crystal & space group & system & observed & functional & remark & result \\
\hline
cubic perovskite KMgF$_3$ & #221 & -0.5% (110) biaxial strain & unstrained KMgF3 (Pm-3m): static permittivity 5.39 (single crystal, infrared reflectivity at room temperature) & PBE & - & total (electronic + ionic) dielectric constant 6.8 \\
SnZrO3 & Pm-3m & - & - & HSE06@PBE & - & theoretical min. direct gap 2.738 eV \\
ZrCo$_6$Ge$_4$Si$_2$ & #187 & - & - & PBEsol & - & enthalpy of formation -0.51 eV atom⁻¹ \\
SnO & - & atomically thin sheet & - & PBE & doubtful: the differences between the cells may be largely numerical noise or rounding & wavenumber of the lowest-lying optical phonon at the Brillouin zone centre (negative if imaginary) 87.05 cm^-1 \\
TaVO$_5$ & #11 & uniaxial strain ∥ [100]: -3% & - & GLLB-SC & - & theoretical min. direct gap 3.138 eV \\
HfSiCN & #160 & - & - & PBEsol & - & calculated density 9.737 g cm⁻³; mean nearest-neighbour distance 2.075 angstrom; unit cell dimension a 2.989 angstrom; lattice parameter c 15.38 angstrom; average Si-site bond length (6 nearest neighbors) 2.039 angstrom \\
K$_4$NiAu$_6$Ge$_2$ & #166 & - & - & PBE & - & enthalpy of formation -0.29 eV atom⁻¹ \\
MgZnSe2 & P63mc & at 8 GPa & - & LDA & - & theoretical min. direct gap 1.993 eV \\
ordered Si$_{0.5}$Ge$_{0.5}$C & #187 & -1.5% (10$\bar{1}$0) biaxial strain & - & HSE06 & - & theoretical band gap E$_g$ 1.98 eV \\
ordered InP$_{0.25}$As$_{0.75}$ & #38 & - & - & PET-MAD-S 1.6 (machine-learned potential) & - & volume 27.7 Å^3/atom \\
orthorhombic perovskite BaZrS$_3$ & - & +1% (100) biaxial strain & - & PBEsol & - & strain-induced change in total energy 1.268 meV/atom; average in-plane normal stress (+ tensile, − compressive) 0.861 GPa \\
wurtzite SiC & - & +2% (0001) biaxial strain & - & PBEsol & - & out-of-plane strain ε$_⊥$ for the (0001) orientation -0.394 % \\
TiAs & #194 & - & - & LDA & - & volume 16.4 Å^3/atom \\
PtPdNi$_2$Si$_4$ & #6 & -2% (010) biaxial strain & - & LDA & - & density of states N(E) averaged over approximately E$_F$ ± 0.2 eV 0.304 states/eV per atom; strain-induced change in total energy 6.654 meV/atom; average in-plane normal stress (+ tensile, − compressive) -4.147 GPa \\
NaAg$_2$Br$_2$I & #156 & - & - & PBE & - & electron effective mass m* 0.23 m₀ \\
CaPbSe$_2$ & #166 & - & - & WC & - & theoretical band gap E$_g$ 1.26 eV \\